| compound | symmetry | theory | V/N [Å³ per atom] | lab value |
|---|---|---|---|---|
| SiO2 | Ia-3 | r2SCAN | 12.6 | SiO2 (P3221): volume 12.56 Å³/atom (diffraction) |